Co6HfGe4 (No. 187) | DFT-HSE06 | calculated band gap: 0.0 eV
Be3Cd3SeTe5 (P3m1) | DFT-r2SCAN | hole mass (harmonic mean over directions): 0.388 m_e | shear modulus (Hill average): 21.31 GPa | Young's modulus (Hill average): 55.81 GPa | elastic constant C11: 74.39 GPa | elastic constant C12: 32.12 GPa
C5H5Br5 (No. 14), under 2 GPa | r2SCAN+D3(BJ) | lattice constant a: 10.18 Å | lattice constant b: 8.091 Å | lattice constant c: 10.78 Å | density: 3.534 g/cm³ | mean distance to the nearest neighbour: 1.375 Å | shortest distance from C to its first shell of neighbours: 1.083 Å; vs lab value: C5H5Br5 (P21/c): a = 10.635, b = 8.46, c = 11.203 Å (single crystal, 150 K, single-crystal X-ray diffraction, on the paper's own axes)
N-Nb2O5 (C2/m), -1.2% biaxial strain in the (001) plane | DFT-r2SCAN | electron effective mass: 0.72 electron masses; vs lab value: Nb2O5 (α): electron mass 4 m_e (oxygen-deficient, n-type, Seebeck effect)
FeIn4 (No. 229) | DFT-r2SCAN | bulk modulus: 58 GPa
MgHCl (No. 194), under biaxial strain of +2.25% in the (11-20) plane, other dimensions fixed | B3LYP | calculated smallest direct gap: 4.555 eV
Mn3FeB3C (No. 6), +2.4% (001) biaxial strain | TASK | density of states within about 0.2 eV of the Fermi level: 0.325 states/eV per atom | spin polarisation near the Fermi level: 17.55 % | largest spin moment on one atom: 2.817 μB
BaBiS3 (No. 2) | vdW-DF2 | density of states within about 0.2 eV of the Fermi level: 0.189 states/eV per atom
LiH (No. 194) | DFT-PBEsol | density: 0.705 g/cm³; vs lab value: LiH (Fm-3m): density 0.772 g/cm³
VWS3Se (No. 156) | r2SCAN+D3(BJ) | density of states within about 0.4 eV of the Fermi level: 0.188 states/eV per atom | spin polarisation near the Fermi level: -43.23 % | shear modulus (Hill average): 37.16 GPa | Young's modulus (Hill average): 90.86 GPa | elastic constant C11: 210.0 GPa | elastic constant C12: 51.27 GPa
BaIrSiO6 (No. 149) | r2SCAN+rVV10 | magnetic moment: 0.3 μB per atom
ZrTi3O8 (No. 6), under uniaxial strain of +1.2% in the [010] direction | SG4 (remark: doubtful) | electron effective mass: 3.60 electron masses
gray As, -1.2% (0001) biaxial strain | r2SCAN+D3(BJ) | lattice constant a: 3.714 Å | lattice constant c: 10.85 Å | density: 5.761 g/cm³ | mean distance to the nearest neighbour: 2.502 Å | shortest distance from As to its first shell of neighbours: 2.502 Å | longest distance from As to its first shell of neighbours: 2.502 Å; vs lab value: unstrained As (arsenic type, R-3m): a = 3.768, c = 10.574 Å; unstrained As (grey, R-3m): density 5.727 g/cm³ (298 K)
Co2AlPb2 (No. 164) | DFT-HSE06 | formation energy: 0.4 eV per atom
Fe3IrN (No. 221) | DFT-HSE06 | calculated band gap: 0.0 eV
Cu3AlGa2Te6 (No. 8), Cm ordered phase, 40% dissimilar pairs | DFT-r2SCAN | volume: 28 Å³ per atom